Simulation summary

When NaBiHf₂O₆ (R3, rhombohedral) (+1% uniaxial strain along [11-20]) is calculated with DFT (LDA), the theoretical direct gap Eg,dir is 3.262 eV. When Pd₃Zn (Pm-3m, cubic) is calculated with r²SCAN+rVV10, the near-Fermi-level density of states (DOS, window half-width ≈ 0.2 eV) is 0.993 states/eV per atom and the average Fermi velocity is 3.717 10⁵ m/s. We ran r²SCAN+D3(BJ) on SiH₃Br (Pmn2₁, orthorhombic) and found that its average volume per atom is 17.9 A^3/atom. We ran DFT-PBEsol on B₂PAs (Pmc2₁, orthorhombic) (-1.2% biaxial strain in the (001) plane) (remark: without LO-TO splitting) and found that its ω_max(Γ) is 788 cm⁻¹. We ran PET-OMat-S (machine-learned potential) on CdSnZn₂Te₄ (I-4, tetragonal) (remark: doubtful: the cell is unstable against strain in DFT) and found that its elastic tensor component C44 is 8.01 GPa, its Voigt-Reuss-Hill Poisson ratio ν_VRH is 0.408, its longitudinal sound velocity vl (polycrystalline) is 2.891 km s⁻¹, its vt (polycrystal) is 1.137 km s⁻¹ and its θD^el is 117.2 K. We ran r²SCAN+rVV10 on ZrHf₂SSe₅ (P3m1, trigonal) (-1.5% uniaxial strain along [11-20]) and found that its average volume per atom is 24.7 A^3/atom. We ran PET-OMat-S (machine-learned potential) on wurtzite MnTe (P63mc) (remark: not the ground state) and found that its average volume per atom is 32.3 A^3/atom. When MnTe (P63/mmc) is measured, the volume is 25.20 Å³/atom (diffraction). When RuMo3CN (Imm2) is calculated with vdW-DF-cx, the near-Fermi-level density of states (DOS, window half-width ≈ 0.2 eV) is 0.519 states/eV per atom. We ran PET-MAD-S 1.6 (machine-learned potential) on Au₄Ca₄Bi₃Sb (P-43m, cubic) and found that its average volume per atom is 27.2 A^3/atom. When BaPtZn (P6₃/mmc, hexagonal) is calculated with r²SCAN+D3(BJ), the near-Fermi-level density of states (DOS, window half-width ≈ 0.2 eV) is 0.423 states/eV per atom. We ran AM05 on Al₅C₃N (P6₃mc, hexagonal) (+3% biaxial strain in the (10-10) plane) and found that its theoretical direct gap Eg,dir is 1.430 eV. When In₂CN₂O₂ (P6₃/mmc, hexagonal) is calculated with HLE16, the me* is 0.54 m_0. When VW (Fd-3m, cubic) is calculated with r²SCAN+SOC, the near-Fermi-level density of states (DOS, window half-width ≈ 0.2 eV) is 0.924 states/eV per atom and the average Fermi velocity is 4.900 10⁵ m/s. When ordered Mg₀.₂₅Zn₀.₇₅Se₀.₇₅Te₀.₂₅ (P3m1, trigonal) (+1% biaxial strain in the (11-20) plane) is calculated with DD-r²SCANH, the theoretical E_gap is 1.85 eV. We ran DFT-PBEsol on Ti₆Ga₂O (Fm-3m, cubic) and found that its ΔEf is -0.95 eV per atom. We ran DFT-HSE06 on AuLi (I4₁/amd, tetragonal) (remark: without LO-TO splitting) and found that its ω_max(Γ) is 356 cm⁻¹.